crystal	symmetry	case	theory	remark	result	measured
zinc-blende GaN	F-43m	-	PBE+D3(BJ)	-	energy of formation -0.6 eV per atom	GaN (P63mc): formation enthalpy = -160 kJ/mol (298 K, thermochemical tables)
NbTa2SbO10	Pmm2	-	PBE	doubtful: it includes the strain energy of another functional's geometry	energy of formation -2.3 eV per atom	-
PdCo	P3m1	-	SevenNet-0 (machine-learned potential)	-	volume 14 Å³ per atom	-
ordered Sn0.5Si1.5GeC	Pm	+3.6% [001]/[010] shear strain	r²SCAN	-	mean distance to the nearest neighbour 2.083 Å; shortest distance from Ge to its first shell of neighbours 2.374 Å	-
GaAlSb2	P3m1	-	LDA	-	volume 28 Å³ per atom	-
SnSi2	I-4m2	-1.5% biaxial strain parallel to (001)	GFN1-xTB (tight binding)	-	volume 25 Å³ per atom	-
MoP	Cmcm	-	PBEsol	-	density of states within about 0.2 eV of the Fermi level 0.617 states/eV per atom; mean Fermi velocity 5.007 10⁵ m/s	-
VGaRb4F12	P-3m1	-	r2SCAN+D3(BJ)	-	energy of formation -3.1 eV per atom	-
Bi2Te2Se	R3m	uniaxially strained by +1.6% along [1-100], zero transverse strain	LDA	-	calculated band gap 0.3 eV	unstrained Bi2Te2Se (kawazulite, rhombohedral tetradymite-type, R-3m): band gap = 0.3 eV (single crystal, 295 K, infrared reflectance with Kramers-Kronig analysis)
ordered Cd0.5Hg0.5S	P-4m2	same cell size and shape as CdHgSe2	PBEsol	-	mean distance to the nearest neighbour 2.638 Å; mean distance from the S site to its 4 nearest neighbours 2.646 Å	-
alpha-lanthanum dicarbide	-	-	PBEsol	-	lattice constant a 3.889 Å; lattice constant c 6.529 Å; density 5.480 g/cm³; mean distance to the nearest neighbour 1.736 Å; shortest distance from C to its first shell of neighbours 1.296 Å; longest distance from C to its first shell of neighbours 1.296 Å	a = 3.934, c = 6.572 Å (diffraction), density = 5.3 g/cm³ (C11 type, tetragonal)
ordered Hf0.5Ti0.5Si2	Amm2	(010) biaxial strain, ε∥ = -3.6%, ε⊥ = 0	PBE	doubtful	energy relative to the unstrained cell 41.68 meV/atom	-
ScLi3F2Cl4	I4/mmm	-	PET-MAD-S 1.6 (machine-learned potential)	-	lowest optical phonon at the zone centre (negative if imaginary) -138.4 cm⁻¹	-
ZrNbN2	P4/mmm	-0.5% biaxial strain in the (001) plane	MACE-MPA-0 (machine-learned potential)	-	volume 12 Å³ per atom	-
ordered YIn0.5Ga0.5S3	P-6m2	-	PBE	doubtful: the gap is so narrow that the bands may be inverted	mean electron mass 0.14 electron masses	-
YLuAl2O6	P-3m1	-	SCAN	-	mean electron mass 0.39 electron masses	-
K2IrF6 (potassium hexafluoroiridate(IV))	P-3m1	-	HSE03	-	net moment 0.1 μB per atom	-
Nb2SrBa3O9	P6_3/mmc	-2.25% biaxial strain parallel to (0001)	PBE	-	calculated smallest direct gap 3.522 eV	-
HgCd5S2Se4	P3m1	+1.6% biaxial strain parallel to (0001)	PET-OMAD-S (machine-learned potential)	-	energy relative to the unstrained cell 3.671 meV/atom; mean in-plane stress, positive in tension 1.328 GPa	-
HgHF	F-43m	-	PBEsol	-	hole mass (harmonic mean over directions) 0.786 m_e	-
L12-ordered CuAu3	-	+1% biaxial strain parallel to (001)	PBE	-	density 16.34 g/cm³; mean distance to the nearest neighbour 2.854 Å; shortest distance from Cu to its first shell of neighbours 2.854 Å; longest distance from Cu to its first shell of neighbours 2.889 Å; strain normal to the (001) plane -1.470 %	-
PdPb2	I4/mcm	+3% biaxial strain in the (001) plane	PBE	-	density of states within about 0.2 eV of the Fermi level 0.555 states/eV per atom; energy relative to the unstrained cell 13.43 meV/atom; mean in-plane stress, positive in tension 2.844 GPa	-
Ti2V2Si3Hf	Pmmm	-	PBEsol	-	calculated band gap 0.0 eV	-
Al2InAs3	P3m1	-	RPBE	-	elastic constant C33 116.0 GPa; elastic constant C44 29.70 GPa	-